Calculated properties

When orthorhombic VMnIrPt in Pmmm is calculated with r²SCAN-L (remark: doubtful), the density of states within about 0.2 eV of the Fermi energy is 0.863 states/eV per atom, the mean Fermi velocity ⟨vF⟩ is 3.278 10⁵ m/s, the spin polarisation near the Fermi level is -13.77 % and the maximum spin magnetic moment on a single atom is 3.071 μB.
When rhombohedral Mo2O3 (molybdenum(III) oxide) in R-3c (uniaxial strain ε = +1% along [11-20]) is calculated with HSE12s, the computed band gap is 0.0 eV.
When trigonal Ge2NiF6 in P-3 is calculated with rVV10 (remark: doubtful: the cell may not be fully relaxed), the atomic volume is 14 Å³ per atom.
We ran r²SCAN on rock-salt HfN in Fm-3m (+1.6% uniaxial strain along [111], other dimensions held) and found that its out-of-plane (c-axis) ρλ product is 6.469 10⁻¹⁶ Ω m², its energy relative to the unstrained structure is 4.013 meV/atom and its uniaxial stress (tension positive) is 6.822 GPa.
We ran PBEsol on orthorhombic Ru4Al3Si in Pmmm and found that its computed band gap is 0.0 eV.
We ran HSE06 on Nowotny–Juza lithium zinc arsenide (uniaxial strain ε = +1% along [110]) and found that its computed band gap is 1.6 eV. Experiment gives unstrained LiZnAs (F-43m) a band gap of 1.51 eV.
We ran HSE06 on cubic ZnO (zinc oxide) in F-43m (remark: without LO-TO splitting) and found that its ω_max(Γ) is 389 1/cm. In experiments on ZnO (P63mc), the highest zone-centre phonon is 551.7 cm⁻¹ (single crystal, 10 K, inelastic neutron scattering).
When trigonal LaZrAu2Ge2 in P-3m1 is calculated with LDA, the density of states within about 0.2 eV of the Fermi energy is 0.712 states/eV per atom.
We ran r²SCAN on triclinic CuV2O6 (copper metavanadate) in P-1 (uniaxial strain ε = +1% along [001]) and found that its lowest zone-center optical phonon frequency (negative if imaginary) is 101.0 1/cm.
We ran r²SCAN on Li2TlGaTe4 in I-4 (remark: doubtful) and found that its conduction-band effective mass is 0.49 m₀.
We ran vdW-DF-C09 on orthorhombic Ba2MgCd3Ge4 in C222 (-1% (001) biaxial strain) (remark: doubtful) and found that its density of states within about 0.2 eV of the Fermi energy is 0.299 states/eV per atom.
We ran HSE06 on rhombohedral In3Ga3Al2As8 in R3m and found that its computed smallest direct gap is 0.821 eV.
When orthorhombic Ga5N2P3 in Imm2 is calculated with PBEsol (remark: without LO-TO splitting), the ω_max(Γ) is 567 1/cm.
When Ga5AlN4As2 in P3m1 is calculated with MACE-MPA-0 (machine-learned potential), the formation energy per atom is 0.0 eV/atom.
We ran LAK on tetragonal Mg3Sc2Ru in P4/mmm and found that its atomic volume is 21 Å³ per atom.
We ran r²SCAN on monoclinic Cd2HgSeTe2 in Cm (+3.38% shear deformation between [001] and [010]) and found that its energy relative to the unstrained structure is 2.421 meV/atom and its shear stress component is 0.693 GPa.
When rhombohedral CaAgSCl in R-3m (lattice fixed to that of CaAgSeCl) is calculated with PET-OMat-S+D3(BJ) (machine-learned potential), the lowest zone-center optical phonon frequency (negative if imaginary) is 42.93 1/cm.
We ran PET-MAD-S 1.6 (machine-learned potential) on MoO3 in Cc (remark: without LO-TO splitting) and found that its ω_max(Γ) is 979 1/cm. In experiments on MoO3 (orthorhombic alpha, Pnma), the highest zone-centre phonon is 994 cm⁻¹ (powder, micro-Raman).
We ran HSE06 on tetragonal Ir3PtGe4 in P4/mmm (remark: doubtful: it includes the strain energy of another functional's geometry) and found that its formation energy per atom is -0.1 eV/atom.
When monoclinic NbP2 (niobium diphosphide) in C2/m is calculated with PET-OMat-S (machine-learned potential), the atomic volume is 16 Å³ per atom.
When orthorhombic Ga2NSb in Pmc21 (uniaxial strain ε = +1.2% along [100]) is calculated with PBEsol, the lowest zone-center optical phonon frequency (negative if imaginary) is 36.15 1/cm.
When rhombohedral BaRhCu2 in R3m is calculated with r²SCAN, the computed band gap is 0.0 eV.
We ran rVV10 on 3R-NbSe2 in R3m and found that its density of states within about 0.2 eV of the Fermi energy is 0.995 states/eV per atom and its mean Fermi velocity ⟨vF⟩ is 2.235 10⁵ m/s.
When monoclinic NbAl5 in Cm is calculated with r²SCAN, the λe-ph is 0.376 and the mean free path of electrons at room temperature is 10.94 nm.